DFT results

With r²SCAN+rVV10, we obtain for AgSbTe (011) (P-1, No. 2) a surface energy σ of 0.36 J/m^2.

With r2SCAN, we obtain for Fe₃K (R-3m, No. 166) a formation enthalpy of 0.80 eV per atom.

Calculations on FeRbSiO₄ (I-4, No. 82) with r²SCAN+U yield a volumetric mass density of 3.24 g/cm3 and an energy relative to the most stable decomposition products of 34 meV/atom.

Calculations on FeReF7 (P-1) with r²SCAN+U+rVV10 yield a formation enthalpy of -2.42 eV per atom.

Calculations on IrMg₂O₄ (Imma, No. 74) with r2SCAN yield an energy relative to the most stable decomposition products of 78 meV/atom.

Calculations on CoRuO3 (P-1) with r²SCAN+U yield a formation enthalpy of -1.22 eV per atom.

Calculations on cubic TcSrO₃ (u: 3.0, double counting: following, bands: pbesol, kelvin: 600) with PBEsol+DMFT at 600 K with U = 3 eV yield a relative DMFT spectral weight of the magnetic ions at the poorer gap edge (taken as 0 for no gap or a gap set by a wide band) of 75 %.

With HSE06, we obtain for GeTcO₄ (P2/c, No. 13) a calculated Eg of 2.75 eV.

With HSE06, we obtain for Co₇K₉O₁₆ (P2, No. 3) a largest local moment of 2.99 μB and a magnetization of 0.13 T.

Calculations on BF₃·HF (P-1, No. 2) with r²SCAN+rVV10 yield a net spin moment of 0.00 Bohr magnetons per atom.

Calculations on ZnBiLaO₄ (P2₁2₁2₁, No. 19) (spin polarization neglected) with r²SCAN+rVV10 yield a calculated minimum direct band gap of 3.06 eV.

With r2SCAN, we obtain for BeSr₂Ba₂O₅ (P-1, No. 2) a calculated minimum direct band gap of 3.64 eV.

With r²SCAN+rVV10, we obtain for CuCsTe₃Se (P2₁2₁2₁, No. 19) a volumetric mass density of 5.48 g/cm3, an energy relative to the most stable decomposition products of 27 meV/atom and a cohesion energy of 2.97 eV per atom.

With r²SCAN+rVV10, we obtain for SnLa₂O₄ (P3₁, No. 144) a volume of 19.3 A^3/atom.

Calculations on Ni₃Co₃C (P-3m1, No. 164) with r2SCAN (remark: the magnetic order is undecided) yield a largest local moment of 1.98 μB, a magnetization of 1.21 T, a magnitude of the spin polarisation of the Fermi-level density of states of 71 % and a lowest energy among non-FM spin configurations, referenced to FM of 0.0 meV per magnetic atom.

Calculations on ZrSc₂O₅ (P2₁/c, No. 14) with r2SCAN yield a formation enthalpy of -3.79 eV per atom.

Calculations on Sr3PtN2S2 (Pm) with r2SCAN yield a volumetric mass density of 4.72 g/cm3, an energy relative to the most stable decomposition products of 76 meV/atom, a cohesion energy of 4.79 eV per atom and a density of states at the Fermi energy of 0.12 per eV per atom.

Calculations on Ti₂N₂S (P6₃/mmc, No. 194) with r2SCAN yield a bulk modulus K of 182 GPa.

With r2SCAN, we obtain for CrBeN₂ (02-21) (R3m, No. 160) (spin polarization neglected) (remark: may be polar) a surface energy σ of 2.58 J/m^2.

With r²SCAN+U, we obtain for CsMgCrF6 (Imma) a volume of 15.1 A^3/atom.

Calculations on TiPb₂O₄ (P4₂/mbc, No. 135) with HSE06 yield a calculated minimum direct band gap of 2.69 eV.

Calculations on WVScO₇ (P2₁/c, No. 14) with r²SCAN+rVV10 yield a calculated minimum direct band gap of 2.82 eV.

Calculations on β-manganese dioxide (P4₂/mnm, No. 136) with HSE06 yield a calculated Eg of 2.15 eV. In experiments on it, the band gap is 0.26 eV (powder).

With r²SCAN+rVV10, we obtain for HfAl₂Se₅ (R3m, No. 160) a volume of 23.8 A^3/atom.